| compound | symmetry | case | theory | remark | work function [eV] | experiment |
|---|---|---|---|---|---|---|
| TiW | No. 65 | (0 1 0) slab, d_slab = 11.3 Å | PBEsol | - | 4.72 | - |
| Bi₂OS₂ | - | substitutional P on the S site (1-fold site) in a sheet, 12.5% P doping | LDA | doubtful | 5.33 | - |
| ScCuSi | P-62m | (10-10) surface, 21.9 Å film | PW91 | - | 2.83 | - |
| rock-salt NbC | No. 225 | (0 0 1) slab, d_slab = 6.7 Å | optB88-vdW | - | 3.99 | NbC (Fm-3m): work function = 3.8 eV |
| HfMo | No. 65 | (0 1 0) slab, d_slab = 12.3 Å | optB86b-vdW | - | 4.18 | - |
| TlGaSSe | - | substitutional As on the S site in a sheet, 11.1% As doping | LDA | doubtful | 5.58 | - |
| NbWSi₄ | - | (100) film, ~8 Å slab cut parallel to the {001} planes of the tetragonal parent structure | LDA | - | 4.43 | - |
| L10 CoNi | - | (1 1 0) slab, d_slab = 5.1 Å | r2SCAN | - | 4.63 | - |
| Pt2Mo-type VNi₂ | - | (0 0 1) slab, d_slab = 3.8 Å | PBEsol | - | 5.06 | - |
| WN | No. 194 | (101̄0) slab, d_slab = 7.3 Å | PBEsol | - | 4.76 | WN (phase not stated): work function = 5 eV (capacitor top electrode material) |
| Fe₂Ni | No. 164 | (101̄0) slab, d_slab = 14.0 Å | PBE | - | 4.28 | - |
| YAuSn | P63mc | (10-10) surface, 8.2 Å film | PBE | - | 4.48 | - |
| MoRe | No. 166 | (101̄0) slab, d_slab = 5.6 Å | PBEsol | - | 4.16 | - |
| Bi-I | - | (101̄1) slab, d_slab = 15.1 Å | optB86b-vdW | - | 4.44 | Bi (rhombohedral, R-3m): work function = 4.4 eV (photoelectric) |
| L12 Fe₃Ni | - | (1 1 1) slab, d_slab = 10.0 Å | PBEsol | - | 5.11 | - |
| 1T-TaS₂ | - | sheet, 1 monolayer | rVV10 | - | 5.18 | TaS2 (P-3m1): work function = 5.2 eV |